We ran r2SCAN0 on trigonal AlB2N3 in P3m1, no. 156 (external pressure of 1.5 GPa) and found that its calculated minimum direct band gap is 6.897 eV.

When hexagonal titanium disulfide (TiS2) in P6_3mc, no. 186 (+2.4% biaxial strain in (0001), no Poisson relaxation) is calculated with rev-vdW-DF2, the calculated minimum direct band gap is 0.449 eV.

When monoclinic titanium ditelluride (TiTe2) in Cm, no. 8 is calculated with rVV10, the volume is 28.5 A^3/atom. When TiTe2 (P-3m1) is measured, the volume is 26.76 Å³/atom (diffraction).

When trigonal Sc3Zn2Ga in P-3m1, no. 164 ((0001)-plane biaxial strain: -0.8%) is calculated with HSE06, the calculated band gap is 0.00 eV.

When Ru3PtGeSi3 in P4mm is calculated with PET-MAD-S 1.6 (machine-learned potential), the volume is 13.2 A^3/atom.

We ran LDA on rhombohedral GaGeSbSe4 in R3m, no. 160 (remark: doubtful: it includes the strain energy of another functional's geometry) and found that its enthalpy of formation is -0.28 eV per atom.

We ran r2SCAN on orthorhombic Ca2PdPtGe6 in Amm2, no. 38 and found that its electronic DOS in a window of about ±0.4 eV centered on the Fermi energy is 0.311 states/eV per atom and its ω_max(Γ) of the simulation cell is 248.9 cm-1.

When orthorhombic RuPt3 in Pmmm, no. 47 is calculated with BEEF-vdW (remark: doubtful), the average v_F is 3.070 10⁵ m/s.

When orthorhombic Mn2GaSi in Cmmm, no. 65 is calculated with HSE06, the net magnetization is 2.01 μB/atom.

When monoclinic K2LaYO4 in P2/m, no. 10 ([010], [001] shear strain component = +3.38%) is calculated with vdW-DF3-opt2, the strain energy is 2.120 meV/atom and the shearing stress (τ) is 1.169 GPa.

We ran HSE06 on orthorhombic zinc monoarsenide (ZnAs) in Pbca, no. 61 (uniaxial strain ε = -0.8% along [010]) and found that its calculated band gap is 0.93 eV. As measured, unstrained ZnAs (Pbca) has a band gap of 0.9 eV (diffuse reflectance).

We ran PET-OMat-S (machine-learned potential) on orthorhombic Zr2PtAl3 in Cmmm, no. 65 and found that its frequency of the lowest Γ-point optical mode (negative values denote imaginary frequencies) is 92.44 cm-1.

We ran DD-r2SCANH on monoclinic barium calcium tungstate (Ba2CaWO6) in C2/m, no. 12 and found that its calculated minimum direct band gap is 5.292 eV. Measurements on Ba2CaWO6 (I4/m) find a band gap of 3.6 eV (powder, diffuse reflectance).

When cubic HfOsCoGa in F-43m, no. 216 (keeping the HfFeCoGa lattice) is calculated with revTPSS, the electronic DOS in a window of about ±0.2 eV centered on the Fermi energy is 0.172 states/eV per atom, the average v_F is 2.589 10⁵ m/s and the largest atomic spin magnetic moment is 0.000 μB.

We ran r2SCAN on tetragonal TaNb2Mo5 in I4/mmm, no. 139 ((001)-plane biaxial strain: -0.5%) (remark: without LO-TO splitting) and found that its highest Γ-point phonon frequency is 262 cm-1.

When monoclinic CuBTeSe in Cc, no. 9 is calculated with PBEsol (remark: doubtful), the relative permittivity ε_r (electronic contribution, averaged over directions) is 11.35 and the static refractive index n(0) averaged over directions is 3.368.